Relaxed structures from a DFT study of interstitial Fe in PbTiO3 (P4mm)

They can include metastable forms and reference structures, such as a clean host or a free molecule. Learned potentials proposed many of the starting structures, and made any amorphous part.

A periodic cell (FeO36Pb12Ti12, charge +2, atomic moments summing to 2 μB), relaxed in r2SCAN with forces of up to 0.29 eV/Å left:
61
Lattice="7.6846 -3.8423 4.4826 3.8423 7.6846 -4.4826 -3.8423 7.6846 4.4826" pbc="T T T"
O 3.841 5.794 -2.668
Fe 3.84 7.667 -2.624
Ti 5.81 5.717 -2.295
O 1.882 1.91 -0.68
O 1.857 5.679 -0.542
O 5.828 5.683 -0.535
O 1.867 9.668 -0.519
Pb 0.012 11.57 0.034
Pb 0.02 3.842 0.064
Pb 3.844 3.846 0.125
Pb 7.669 3.849 0.064
Pb 0.014 7.68 0.088
Pb 7.693 7.668 0.081
Pb 3.83 11.53 0.077
Pb 3.826 7.655 0.299
O 5.772 0.036 1.613
O 3.83 1.9 1.723
O 7.69 1.936 1.673
O 5.757 3.832 1.713
O 7.698 5.729 1.703
O 0.012 5.756 1.687
O 5.782 7.661 1.71
O 0.011 9.617 1.666
O 3.83 9.621 1.703
O 1.912 11.549 1.679
O 1.868 0.004 1.802
O 0.001 1.851 1.812
O 1.886 3.827 1.757
O 9.652 3.844 1.819
O 3.833 5.735 1.763
O 1.902 7.686 1.751
Ti 5.776 1.922 2.148
Ti 1.9 9.633 2.139
Ti 5.757 9.601 2.061
Ti 9.55 1.877 2.182
Ti 1.973 1.972 2.233
Ti 5.779 5.741 2.173
Ti 1.899 5.763 2.192
Ti 9.552 5.813 2.208
O 5.822 -1.945 3.786
O -1.959 5.809 3.84
O 5.832 9.676 3.822
O 5.814 1.867 3.908
O 5.816 5.774 3.933
O 1.905 9.659 3.903
O 1.956 1.929 3.993
O 1.882 5.793 3.953
Pb 3.861 3.854 4.483
Pb -0.027 7.725 4.527
Pb 3.835 7.72 4.528
O 3.861 1.926 6.125
O 5.745 3.847 6.142
O 1.948 3.861 6.121
O -0.021 5.798 6.139
O 3.851 5.76 6.102
O 5.772 7.717 6.117
O 5.777 -0.024 6.173
Ti 1.896 5.824 6.503
Ti 5.806 5.816 6.517
Ti 5.8 1.904 6.562
Pb 3.833 3.913 8.158

A periodic cell (FeO36Pb12Ti12, charge +2, atomic moments summing to 3.9 μB), relaxed in r2SCAN with forces of up to 0.30 eV/Å left:
61
Lattice="7.6846 -3.8423 4.4826 3.8423 7.6846 -4.4826 -3.8423 7.6846 4.4826" pbc="T T T"
O 3.845 5.75 -2.666
Fe 3.844 7.681 -2.649
Ti 5.837 5.685 -2.299
O 1.886 1.91 -0.667
O 1.852 5.675 -0.54
O 5.838 5.675 -0.543
O 1.857 9.675 -0.526
Pb 0.002 11.597 0.048
Pb 0.015 3.809 0.084
Pb 7.701 3.84 0.084
Pb 3.868 3.861 0.106
Pb 0.014 7.681 0.083
Pb 7.677 7.679 0.073
Pb 3.84 11.512 0.065
Pb 3.825 7.652 0.295
O 5.758 0.03 1.631
O 3.842 1.926 1.718
O 7.68 1.911 1.682
O 5.771 3.838 1.722
O 0.012 5.748 1.695
O 3.838 5.743 1.747
O 7.687 5.75 1.7
O 1.906 7.685 1.731
O 5.776 7.666 1.693
O 0.012 9.624 1.674
O 3.831 9.613 1.685
O 1.923 11.535 1.679
O 1.933 0.008 1.805
O -0.002 1.925 1.82
O 1.911 3.842 1.751
O 9.594 3.84 1.826
Ti 1.903 9.621 2.145
Ti 5.752 9.596 2.065
Ti 9.526 1.85 2.19
Ti 5.772 1.924 2.156
Ti 1.994 1.996 2.222
Ti 5.775 5.746 2.176
Ti 1.901 5.769 2.186
Ti 9.528 5.836 2.205
O 5.814 -1.95 3.799
O -1.959 5.806 3.84
O 5.827 9.672 3.827
O 5.8 1.882 3.916
O 1.898 5.787 3.948
O 5.806 5.774 3.935
O 1.909 9.65 3.904
O 1.969 1.95 3.981
Pb 3.867 3.859 4.488
Pb -0.047 7.722 4.542
Pb 3.813 7.707 4.515
O 3.855 1.937 6.13
O 1.946 3.857 6.128
O -0.011 5.773 6.133
O 3.848 5.763 6.117
O 5.756 7.706 6.123
O 5.754 -0.01 6.166
O 5.749 3.849 6.15
Ti 1.899 5.818 6.515
Ti 5.81 5.806 6.529
Ti 5.8 1.906 6.559
Pb 3.83 3.894 8.122

A periodic cell (FeO36Pb12Ti12, charge +4, atomic moments summing to 3.8 μB), relaxed in r2SCAN:
61
Lattice="7.6846 -3.8423 4.4826 3.8423 7.6846 -4.4826 -3.8423 7.6846 4.4826" pbc="T T T"
O 3.842 5.887 -2.657
Fe 3.846 7.688 -2.61
Ti 5.869 5.663 -2.311
O 1.884 1.9 -0.607
O 5.856 5.641 -0.555
O 1.836 5.661 -0.522
O 1.821 9.699 -0.521
Pb 7.651 3.818 0.029
Pb 3.846 11.527 0.043
Pb 0.006 3.839 0.054
Pb 3.859 3.847 0.078
Pb -0.01 7.683 0.078
Pb 7.692 7.692 0.059
Pb 3.833 7.65 0.269
O 5.794 0.042 1.644
O 5.747 7.656 1.636
O 3.833 9.605 1.605
O 3.835 1.87 1.733
O 7.694 1.965 1.709
O 5.729 3.821 1.704
O 7.689 5.711 1.702
O 0.01 5.783 1.712
O 3.832 5.76 1.667
O 1.952 7.686 1.662
O 0.002 9.59 1.688
O 1.895 11.544 1.672
O 1.803 0.006 1.844
O 1.883 3.834 1.772
O 9.727 3.845 1.836
O 0.001 1.804 1.851
Ti 5.751 9.591 2.033
Ti 5.767 5.72 2.135
Ti 1.891 9.616 2.098
Ti 9.499 1.825 2.209
Ti 5.772 1.922 2.171
Ti 2.03 2.023 2.24
Ti 1.895 5.773 2.156
Ti 9.494 5.859 2.212
O 5.813 -1.933 3.836
O 5.803 9.656 3.801
O 5.796 1.882 3.932
O -1.956 5.812 3.88
O 1.931 5.838 3.92
O 5.786 5.786 3.894
O 1.944 9.618 3.86
O 2.006 1.975 3.998
Pb 3.875 3.883 4.493
Pb 0.015 7.724 4.489
Pb 3.817 7.695 4.513
Pb 7.66 7.698 4.49
O -0.007 5.821 6.148
O 5.789 -0.015 6.198
O 3.857 1.934 6.19
O 1.968 3.873 6.185
O 5.715 3.851 6.209
O 3.859 5.762 6.183
O 5.803 7.711 6.169
Ti 5.808 1.913 6.601
Ti 1.913 5.843 6.554
Ti 5.806 5.798 6.597
Pb 3.782 3.854 8.047

A periodic cell (FeO36Pb12Ti12), relaxed in r2SCAN with forces of up to 0.14 eV/Å left:
61
Lattice="7.6846 -3.8423 4.4826 3.8423 7.6846 -4.4826 -3.8423 7.6846 4.4826" pbc="T T T"
O 3.839 5.742 -2.677
Fe 3.837 7.672 -2.524
Ti 5.748 5.771 -2.243
Ti 1.932 9.592 -2.241
O 1.877 1.903 -0.65
O 1.873 5.693 -0.489
O 5.818 5.707 -0.475
O 1.875 9.656 -0.475
Pb 0.032 3.82 0.106
Pb 7.68 3.843 0.104
Pb 7.72 7.64 0.114
Pb 0.009 7.687 0.11
Pb 0.011 11.554 0.076
Pb 3.801 11.557 0.114
Pb 3.826 3.812 0.173
Pb 3.824 7.66 0.184
O 5.769 0.018 1.639
O 3.838 1.906 1.733
O 7.69 1.915 1.688
O 5.767 3.828 1.726
O 0.005 5.749 1.691
O 7.705 5.736 1.707
O 1.888 7.689 1.743
O 5.794 7.676 1.713
O -0.003 9.621 1.682
O 3.835 9.632 1.719
O 1.91 11.551 1.705
O 1.925 0.001 1.78
O 0.003 1.922 1.801
O 1.903 3.825 1.753
O 9.59 3.837 1.805
O 3.843 5.732 1.761
Ti 5.763 9.605 2.048
Ti 1.909 9.63 2.144
Ti 5.778 1.915 2.16
Ti 9.607 1.921 2.227
Ti 1.915 5.762 2.174
Ti 5.788 5.756 2.156
Ti 1.913 1.907 2.266
O 5.814 -1.969 3.814
O -1.976 5.814 3.834
O 5.843 9.68 3.817
O 5.814 1.873 3.921
O 1.884 5.793 3.937
O 5.82 5.786 3.919
O 1.907 9.637 3.909
O 1.936 1.923 4.03
Pb 3.853 3.854 4.52
Pb -0.022 7.715 4.574
Pb 3.853 7.727 4.56
O 3.864 1.921 6.085
O 5.768 3.849 6.113
O 1.923 3.866 6.084
O 3.846 5.782 6.082
O 5.763 7.706 6.149
O 5.768 -0.022 6.184
O -0.018 5.788 6.165
Ti 1.901 5.791 6.53
Ti 5.776 5.8 6.547
Ti 5.782 1.899 6.55
Pb 3.834 3.851 8.385

A periodic cell (FeO36Pb12Ti12, charge +1, atomic moments summing to 1 μB), relaxed in r2SCAN with forces of up to 0.17 eV/Å left:
61
Lattice="7.6846 -3.8423 4.4826 3.8423 7.6846 -4.4826 -3.8423 7.6846 4.4826" pbc="T T T"
O 3.841 5.734 -2.676
Fe 3.837 7.672 -2.569
Ti 5.768 5.732 -2.26
O 1.881 1.902 -0.654
O 1.88 5.679 -0.513
O 5.815 5.685 -0.496
O 1.884 9.662 -0.497
Pb 0.027 3.819 0.089
Pb 7.667 3.838 0.097
Pb 0.013 7.681 0.102
Pb 7.707 7.65 0.104
Pb 3.814 11.547 0.105
Pb 0.007 11.56 0.061
Pb 3.834 3.828 0.156
Pb 3.823 7.657 0.261
O 5.769 0.024 1.639
O 3.83 1.901 1.743
O 7.694 1.924 1.691
O 5.765 3.828 1.728
O 0.009 5.75 1.692
O 7.707 5.729 1.707
O 1.897 7.687 1.747
O 5.79 7.669 1.715
O 0.006 9.617 1.68
O 3.833 9.623 1.721
O 1.917 11.541 1.701
O 1.874 0.003 1.836
O 0.005 1.927 1.807
O 1.905 3.832 1.763
O 3.841 5.735 1.772
O 9.64 3.836 1.853
Ti 5.759 9.604 2.059
Ti 5.777 1.915 2.165
Ti 9.588 1.883 2.209
Ti 5.788 5.748 2.168
Ti 1.906 5.765 2.188
Ti 9.598 5.787 2.224
Ti 1.903 9.627 2.152
Ti 1.936 1.95 2.257
O 5.816 -1.964 3.813
O -1.974 5.818 3.836
O 5.85 9.685 3.825
O 5.811 1.875 3.925
O 5.821 5.776 3.929
O 1.902 9.641 3.917
O 1.933 1.935 4.019
O 1.877 5.801 3.951
Pb 3.857 3.855 4.515
Pb -0.014 7.716 4.566
Pb 3.84 7.714 4.555
O 3.859 1.929 6.106
O 5.761 3.849 6.127
O 1.928 3.864 6.11
O 3.846 5.772 6.1
O 5.763 7.702 6.136
O 5.762 -0.017 6.179
O -0.027 5.795 6.165
Ti 1.895 5.799 6.53
Ti 5.789 5.799 6.543
Ti 5.791 1.904 6.553
Pb 3.836 3.864 8.29

A periodic cell (FeO36Pb12Ti12, charge +3, atomic moments summing to 2.9 μB), relaxed in r2SCAN with forces of up to 0.31 eV/Å left:
61
Lattice="7.6846 -3.8423 4.4826 3.8423 7.6846 -4.4826 -3.8423 7.6846 4.4826" pbc="T T T"
O 3.843 5.87 -2.665
Fe 3.843 7.685 -2.668
Ti 5.85 5.678 -2.298
O 1.897 1.915 -0.658
O 1.849 5.663 -0.532
O 5.843 5.659 -0.54
O 1.846 9.686 -0.518
Pb 7.665 3.833 0.043
Pb -0.004 11.561 0.011
Pb 0.01 3.834 0.052
Pb 3.856 3.848 0.105
Pb 0.003 7.678 0.084
Pb 7.685 7.681 0.072
Pb 3.844 11.523 0.064
Pb 3.825 7.649 0.302
O 5.785 0.044 1.616
O 3.828 1.88 1.736
O 7.697 1.953 1.697
O 5.747 3.823 1.715
O 7.695 5.704 1.711
O 0.013 5.758 1.692
O 1.907 7.687 1.741
O 5.779 7.653 1.697
O 0.011 9.613 1.668
O 3.824 9.63 1.681
O 1.888 11.553 1.682
O 1.816 0.006 1.814
O -0.001 1.815 1.826
O 1.873 3.825 1.771
O 9.71 3.844 1.827
O 3.829 5.73 1.752
Ti 1.899 9.62 2.133
Ti 5.746 9.589 2.056
Ti 9.515 1.838 2.197
Ti 5.774 1.923 2.161
Ti 2.008 2.006 2.238
Ti 5.764 5.734 2.171
Ti 1.897 5.772 2.186
Ti 9.51 5.843 2.212
O 5.811 -1.932 3.797
O -1.951 5.806 3.847
O 5.819 9.666 3.815
O 5.807 1.867 3.92
O 1.891 5.81 3.95
O 5.809 5.779 3.929
O 1.913 9.651 3.896
O 1.972 1.948 3.996
Pb 3.869 3.866 4.481
Pb -0.006 7.724 4.501
Pb 3.825 7.705 4.504
O 3.86 1.931 6.143
O 1.954 3.87 6.136
O -0.021 5.82 6.146
O 3.859 5.772 6.127
O 5.799 7.723 6.137
O 5.783 -0.027 6.181
O 5.74 3.85 6.164
Ti 1.906 5.835 6.519
Ti 5.816 5.809 6.544
Ti 5.809 1.905 6.571
Pb 3.822 3.884 8.078

A periodic cell (FeO36Pb12Ti12, charge +4, net moment 4 μB), relaxed in HSE06 with forces of up to 0.15 eV/Å left:
61
Lattice="7.6846 -3.8423 4.4826 3.8423 7.6846 -4.4826 -3.8423 7.6846 4.4826" pbc="T T T"
O 3.842 5.899 -2.638
Fe 3.846 7.688 -2.581
Ti 5.874 5.658 -2.3
O 1.894 1.904 -0.639
O 5.876 5.626 -0.58
O 1.817 5.645 -0.549
O 1.807 9.718 -0.549
Pb -0.019 11.531 0.033
Pb 0.006 3.845 0.079
Pb 3.866 3.848 0.106
Pb 7.646 3.821 0.059
Pb -0.01 7.684 0.106
Pb 7.688 7.7 0.086
Pb 3.852 11.523 0.071
Pb 3.827 7.651 0.307
O 5.79 0.04 1.633
O 1.951 7.686 1.648
O 5.741 7.657 1.618
O 3.833 9.599 1.593
O 3.832 1.87 1.732
O 7.696 1.962 1.707
O 5.732 3.822 1.7
O 7.691 5.717 1.702
O 0.01 5.782 1.706
O 3.831 5.765 1.654
O 0.003 9.592 1.683
O 1.898 11.546 1.674
O 1.887 3.833 1.767
O 1.79 0.005 1.859
O 0.002 1.791 1.866
O 9.739 3.846 1.852
Ti 5.751 9.591 2.042
Ti 5.771 5.72 2.135
Ti 1.889 9.619 2.1
Ti 9.493 1.82 2.218
Ti 5.772 1.921 2.169
Ti 2.036 2.026 2.246
Ti 1.891 5.77 2.155
Ti 9.491 5.866 2.219
O 5.807 -1.922 3.805
O -1.948 5.805 3.846
O 1.942 9.616 3.825
O 5.797 9.644 3.769
O 5.796 1.879 3.892
O 1.926 5.835 3.882
O 5.783 5.788 3.855
O 2.024 1.994 3.968
Pb 3.878 3.883 4.531
Pb 0.021 7.726 4.515
Pb 3.815 7.69 4.542
O -0.009 5.823 6.147
O 5.795 -0.018 6.194
O 3.856 1.931 6.195
O 1.969 3.872 6.191
O 5.713 3.85 6.215
O 3.858 5.764 6.187
O 5.805 7.713 6.168
Ti 5.809 1.909 6.607
Ti 1.91 5.845 6.563
Ti 5.807 5.8 6.604
Pb 3.776 3.851 8.029

A periodic cell (FeO36Pb12Ti12, charge +2, net moment 2 μB), relaxed in HSE06 with forces of up to 0.13 eV/Å left:
61
Lattice="7.6846 -3.8423 4.4826 3.8423 7.6846 -4.4826 -3.8423 7.6846 4.4826" pbc="T T T"
O 3.842 5.803 -2.664
Fe 3.841 7.674 -2.612
Ti 5.812 5.713 -2.286
O 1.876 1.902 -0.712
O 1.849 5.669 -0.573
O 5.837 5.675 -0.566
O 1.859 9.677 -0.552
Pb 0.021 3.836 0.11
Pb 7.673 3.846 0.109
Pb 0.019 7.682 0.121
Pb 7.686 7.675 0.113
Pb 3.831 11.525 0.107
Pb 0.012 11.575 0.075
Pb 3.848 3.852 0.161
Pb 3.823 7.655 0.316
O 5.77 0.031 1.614
O 3.828 1.903 1.721
O 7.691 1.93 1.673
O 5.76 3.832 1.713
O 7.699 5.734 1.702
O 0.009 5.753 1.686
O 1.906 7.685 1.744
O 5.777 7.662 1.703
O 0.009 9.622 1.666
O 3.83 9.617 1.697
O 1.913 11.549 1.68
O 1.868 0.002 1.808
O 0.001 1.855 1.816
O 1.892 3.827 1.756
O 9.656 3.841 1.823
O 3.834 5.741 1.758
Ti 1.899 9.632 2.148
Ti 5.757 9.601 2.065
Ti 5.774 1.92 2.153
Ti 9.55 1.873 2.192
Ti 1.972 1.972 2.24
Ti 5.781 5.742 2.178
Ti 1.897 5.763 2.197
Ti 9.553 5.813 2.214
O 5.827 -1.952 3.754
O -1.966 5.816 3.804
O 5.841 9.684 3.787
O 5.813 1.867 3.874
O 1.878 5.79 3.919
O 5.82 5.774 3.899
O 1.901 9.659 3.872
O 1.963 1.94 3.96
Pb 3.863 3.856 4.51
Pb -0.029 7.725 4.571
Pb 3.831 7.718 4.555
O 3.859 1.931 6.12
O 5.746 3.846 6.133
O 1.95 3.859 6.115
O -0.02 5.793 6.139
O 3.85 5.762 6.096
O 5.771 7.715 6.117
O 5.773 -0.023 6.169
Ti 1.896 5.819 6.509
Ti 5.806 5.812 6.525
Ti 5.798 1.904 6.564
Pb 3.834 3.913 8.13

A periodic cell (FeO36Pb12Ti12, charge +1, net moment 1 μB), relaxed in HSE06:
61
Lattice="7.6846 -3.8423 4.4826 3.8423 7.6846 -4.4826 -3.8423 7.6846 4.4826" pbc="T T T"
O 3.843 5.722 -2.65
Fe 3.837 7.671 -2.568
Ti 5.769 5.733 -2.257
O 1.874 1.895 -0.686
O 1.874 5.675 -0.546
O 5.821 5.681 -0.534
O 1.876 9.666 -0.535
Pb 0.028 3.818 0.14
Pb 7.666 3.839 0.143
Pb 0.017 7.685 0.131
Pb 7.7 7.659 0.131
Pb 3.818 11.537 0.129
Pb 0.01 11.562 0.111
Pb 3.837 3.837 0.188
Pb 3.825 7.66 0.272
O 5.766 0.018 1.641
O 3.828 1.905 1.74
O 7.696 1.919 1.692
O 5.767 3.828 1.725
O 0.005 5.747 1.694
O 7.706 5.738 1.704
O 1.902 7.685 1.738
O 5.785 7.671 1.706
O 0.005 9.622 1.682
O 3.835 9.614 1.714
O 1.928 11.542 1.7
O 1.882 0.001 1.839
O 0.002 1.937 1.832
O 1.912 3.831 1.76
O 3.84 5.746 1.761
O 9.632 3.837 1.852
Ti 5.762 9.606 2.067
Ti 5.776 1.914 2.168
Ti 9.593 1.887 2.216
Ti 1.904 5.763 2.193
Ti 5.788 5.75 2.174
Ti 9.597 5.786 2.227
Ti 1.904 9.628 2.159
Ti 1.933 1.947 2.259
O 5.824 -1.967 3.785
O -1.982 5.824 3.807
O 5.857 9.688 3.795
O 5.811 1.874 3.889
O 1.873 5.798 3.916
O 5.823 5.778 3.894
O 1.899 9.643 3.884
O 1.939 1.939 3.981
Pb 3.856 3.856 4.543
Pb -0.015 7.716 4.614
Pb 3.838 7.714 4.586
O 3.856 1.929 6.096
O 5.766 3.847 6.113
O 1.923 3.861 6.099
O 3.845 5.775 6.089
O 5.759 7.7 6.138
O 5.756 -0.016 6.176
O -0.024 5.79 6.163
Ti 1.898 5.792 6.539
Ti 5.788 5.796 6.549
Ti 5.786 1.905 6.562
Pb 3.839 3.863 8.29

A periodic cell (FeO36Pb12Ti12), relaxed in HSE06:
61
Lattice="7.6846 -3.8423 4.4826 3.8423 7.6846 -4.4826 -3.8423 7.6846 4.4826" pbc="T T T"
O 3.84 5.715 -2.642
Fe 3.834 7.67 -2.543
Ti 5.746 5.772 -2.245
Ti 1.932 9.589 -2.246
O 1.876 1.898 -0.678
O 1.876 5.692 -0.531
O 5.813 5.707 -0.519
O 1.876 9.653 -0.52
Pb 7.716 7.649 0.138
Pb 0.012 7.687 0.134
Pb 0.012 11.544 0.125
Pb 3.807 11.554 0.138
Pb 0.032 3.831 0.153
Pb 3.83 3.822 0.203
Pb 7.672 3.845 0.15
Pb 3.828 7.666 0.192
O 5.763 0.011 1.643
O 3.838 1.915 1.73
O 7.69 1.908 1.684
O 1.91 3.825 1.748
O 5.774 3.83 1.723
O 0 5.746 1.692
O 3.842 5.743 1.746
O 7.702 5.75 1.7
O 1.894 7.687 1.727
O 5.787 7.68 1.699
O -0.002 9.625 1.681
O 3.838 9.625 1.707
O 1.921 11.548 1.699
O 1.95 0.001 1.828
O 0.002 1.944 1.841
O 9.561 3.836 1.847
Ti 1.913 9.628 2.148
Ti 5.764 9.607 2.06
Ti 5.779 1.913 2.164
Ti 9.613 1.922 2.226
Ti 1.914 5.764 2.176
Ti 5.787 5.763 2.159
Ti 1.909 1.905 2.263
O 5.82 -1.971 3.79
O -1.982 5.821 3.81
O 5.846 9.682 3.791
O 5.815 1.872 3.884
O 1.882 5.793 3.898
O 5.821 5.788 3.88
O 1.904 9.639 3.872
O 1.934 1.922 3.988
Pb 3.853 3.854 4.549
Pb -0.017 7.71 4.628
Pb 3.85 7.722 4.589
O 3.861 1.916 6.074
O 5.779 3.848 6.094
O 1.917 3.861 6.069
O 3.845 5.787 6.068
O 5.759 7.701 6.145
O 5.76 -0.018 6.181
O -0.014 5.777 6.163
Ti 1.904 5.781 6.543
Ti 5.776 1.904 6.563
Ti 5.774 5.795 6.556
Pb 3.835 3.852 8.397

A periodic cell (FeO36Pb12Ti12, net moment 2 μB), relaxed in HSE06 with forces of up to 0.17 eV/Å left:
61
Lattice="7.6846 -3.8423 4.4826 3.8423 7.6846 -4.4826 -3.8423 7.6846 4.4826" pbc="T T T"
O 3.818 5.662 -2.625
Fe 3.84 7.672 -2.509
Ti 5.759 5.759 -2.233
Ti 1.923 9.605 -2.232
O 1.865 1.891 -0.681
O 1.855 5.68 -0.548
O 5.826 5.694 -0.498
O 1.861 9.666 -0.502
Pb 0.018 7.684 0.122
Pb 7.707 7.657 0.131
Pb 3.811 11.54 0.135
Pb 0.018 11.551 0.133
Pb 0.023 3.819 0.152
Pb 3.856 3.85 0.168
Pb 7.683 3.85 0.155
Pb 3.831 7.67 0.301
O 5.741 0.003 1.644
O 3.861 1.945 1.712
O 7.667 1.879 1.663
O 5.79 3.84 1.724
O 1.945 3.856 1.731
O 0.004 5.743 1.696
O 3.851 5.766 1.739
O 7.695 5.777 1.698
O 1.908 7.686 1.717
O 5.774 7.688 1.696
O -0.005 9.623 1.686
O 3.843 9.603 1.703
O 1.936 11.528 1.699
O 2.004 0.025 1.844
O 0.023 2.003 1.855
O 9.513 3.821 1.863
Ti 1.905 9.638 2.149
Ti 5.769 9.612 2.069
Ti 5.777 1.914 2.152
Ti 9.565 1.878 2.207
Ti 1.96 1.955 2.239
Ti 1.909 5.763 2.174
Ti 5.806 5.759 2.157
O 5.816 -1.981 3.792
O -1.988 5.823 3.81
O 5.857 9.692 3.801
O 5.81 1.879 3.879
O 1.885 5.782 3.897
O 5.826 5.775 3.882
O 1.9 9.643 3.872
O 1.959 1.948 3.967
Pb 3.857 3.85 4.553
Pb -0.033 7.709 4.628
Pb 3.824 7.698 4.578
O 3.854 1.926 6.089
O 1.919 3.849 6.087
O 5.768 3.844 6.101
O 3.834 5.767 6.074
O 5.726 7.673 6.126
O 5.753 0 6.175
O -0.005 5.758 6.156
Ti 1.889 5.778 6.541
Ti 5.777 1.899 6.561
Ti 5.772 5.786 6.551
Pb 3.838 3.856 8.332

A periodic cell (FeO36Pb12Ti12, charge +4, net moment 4 μB), relaxed in DD-RSH-CAM:
61
Lattice="7.6846 -3.8423 4.4826 3.8423 7.6846 -4.4826 -3.8423 7.6846 4.4826" pbc="T T T"
O 3.843 5.897 -2.626
Fe 3.847 7.688 -2.567
Ti 5.881 5.652 -2.295
O 1.899 1.907 -0.662
O 1.802 5.632 -0.558
O 5.891 5.61 -0.586
O 1.796 9.734 -0.555
Pb -0.019 11.524 0.044
Pb 7.636 3.823 0.072
Pb 0.012 3.854 0.086
Pb 3.864 3.852 0.127
Pb -0.008 7.682 0.124
Pb 7.687 7.701 0.095
Pb 3.849 11.521 0.082
Pb 3.824 7.648 0.33
O 5.787 0.041 1.624
O 5.743 7.656 1.62
O 3.83 9.597 1.598
O 3.833 1.875 1.736
O 7.693 1.953 1.71
O 5.739 3.822 1.699
O 7.691 5.722 1.709
O 0.01 5.778 1.704
O 3.831 5.77 1.664
O 1.949 7.685 1.657
O 0.004 9.595 1.677
O 1.902 11.545 1.679
O 1.888 3.832 1.774
O 1.796 0.006 1.872
O 0.004 1.795 1.879
O 9.737 3.846 1.864
Ti 5.748 9.584 2.033
Ti 5.772 5.722 2.138
Ti 1.888 9.621 2.1
Ti 9.486 1.812 2.219
Ti 5.771 1.92 2.17
Ti 1.889 5.766 2.159
Ti 9.485 5.872 2.223
Ti 2.044 2.034 2.253
O 5.803 9.65 3.745
O 5.807 -1.922 3.777
O -1.947 5.801 3.828
O 5.791 5.787 3.847
O 1.935 9.621 3.815
O 5.799 1.873 3.882
O 1.917 5.834 3.875
O 2.033 2.003 3.965
Pb 3.883 3.883 4.515
Pb 0.022 7.727 4.524
Pb 3.814 7.691 4.546
O -0.011 5.816 6.147
O 5.789 -0.018 6.194
O 3.856 1.946 6.194
O 1.984 3.87 6.192
O 5.706 3.851 6.215
O 3.857 5.753 6.183
O 5.798 7.713 6.168
Ti 5.811 1.906 6.604
Ti 1.904 5.847 6.55
Ti 5.811 5.803 6.596
Pb 3.774 3.857 7.986

A periodic cell (FeO36Pb12Ti12), relaxed in DD-RSH-CAM with forces of up to 0.12 eV/Å left:
61
Lattice="7.6846 -3.8423 4.4826 3.8423 7.6846 -4.4826 -3.8423 7.6846 4.4826" pbc="T T T"
O 3.842 5.709 -2.589
Fe 3.836 7.672 -2.562
Ti 5.767 5.75 -2.236
Ti 1.915 9.611 -2.235
O 1.882 1.902 -0.696
O 1.864 5.673 -0.537
O 5.825 5.688 -0.527
O 1.862 9.665 -0.528
Pb 0.018 7.691 0.138
Pb 7.709 7.655 0.136
Pb 3.812 11.548 0.132
Pb 0.028 3.813 0.184
Pb 3.836 3.825 0.199
Pb 7.691 3.839 0.188
Pb 3.832 7.671 0.24
Pb 0.009 11.561 0.16
O 5.748 0.011 1.64
O 3.839 1.925 1.735
O 7.691 1.898 1.69
O 5.782 3.832 1.724
O 0.001 5.734 1.684
O 3.844 5.746 1.743
O 7.704 5.757 1.702
O 1.899 7.689 1.725
O 5.775 7.684 1.689
O -0.002 9.637 1.677
O 3.838 9.613 1.701
O 1.931 11.547 1.703
O 1.92 3.826 1.751
O 1.961 -0.001 1.881
O 0 1.952 1.89
O 9.555 3.834 1.903
Ti 1.911 9.628 2.149
Ti 5.772 9.618 2.054
Ti 5.78 1.909 2.159
Ti 9.598 1.901 2.239
Ti 1.908 5.768 2.169
Ti 5.788 5.769 2.154
Ti 1.923 1.921 2.268
O 5.81 -1.968 3.768
O -1.977 5.819 3.786
O 5.836 9.671 3.773
O 5.818 1.867 3.865
O 1.879 5.802 3.876
O 5.822 5.798 3.861
O 1.905 9.639 3.859
O 1.94 1.93 3.975
Pb 3.852 3.857 4.57
Pb 3.845 7.718 4.596
Pb -0.033 7.708 4.652
O 3.865 1.892 6.039
O 1.887 3.865 6.031
O 3.844 5.814 6.035
O 5.802 3.848 6.06
O 5.757 7.7 6.147
O 5.759 -0.019 6.176
O -0.016 5.775 6.157
Ti 1.91 5.775 6.535
Ti 5.773 1.911 6.554
Ti 5.77 5.786 6.554
Pb 3.83 3.847 8.369

A periodic cell (FeO36Pb12Ti12, charge +2, net moment 4 μB), relaxed in DD-RSH-CAM with forces of up to 0.11 eV/Å left:
61
Lattice="7.6846 -3.8423 4.4826 3.8423 7.6846 -4.4826 -3.8423 7.6846 4.4826" pbc="T T T"
O 3.846 5.745 -2.651
Fe 3.844 7.683 -2.66
Ti 5.841 5.681 -2.279
O 1.875 1.896 -0.724
O 1.836 5.656 -0.573
O 5.859 5.658 -0.573
O 1.841 9.698 -0.559
Pb 0.025 3.799 0.14
Pb 7.706 3.842 0.149
Pb 0.026 7.685 0.126
Pb 7.67 7.684 0.114
Pb 3.84 11.505 0.105
Pb 0.011 11.605 0.109
Pb 3.878 3.865 0.164
Pb 3.818 7.65 0.323
O 5.754 0.025 1.631
O 3.841 1.93 1.723
O 7.679 1.906 1.69
O 5.773 3.839 1.725
O 0.011 5.75 1.694
O 3.841 5.759 1.741
O 7.687 5.763 1.708
O 1.917 7.681 1.724
O 5.766 7.668 1.683
O 0.01 9.623 1.676
O 3.832 9.602 1.674
O 1.932 11.535 1.688
O 1.94 0.008 1.827
O 0.003 1.934 1.838
O 1.921 3.842 1.754
O 9.589 3.842 1.842
Ti 1.898 9.626 2.147
Ti 5.752 9.596 2.055
Ti 9.522 1.845 2.207
Ti 5.77 1.922 2.16
Ti 1.999 2 2.242
Ti 5.783 5.744 2.18
Ti 1.895 5.761 2.19
Ti 9.526 5.841 2.221
O 5.82 -1.959 3.742
O -1.969 5.815 3.782
O 5.836 9.679 3.765
O 5.794 1.885 3.871
O 1.894 5.785 3.902
O 5.806 5.773 3.89
O 1.909 9.645 3.855
O 1.99 1.971 3.951
Pb 3.866 3.859 4.511
Pb -0.065 7.727 4.604
Pb 3.804 7.705 4.575
O 3.854 1.945 6.129
O 5.742 3.848 6.14
O 1.951 3.854 6.125
O -0.012 5.768 6.135
O 3.844 5.752 6.111
O 5.752 7.704 6.129
O 5.751 -0.009 6.164
Ti 1.891 5.817 6.51
Ti 5.812 5.808 6.525
Ti 5.802 1.901 6.553
Pb 3.827 3.898 8.018
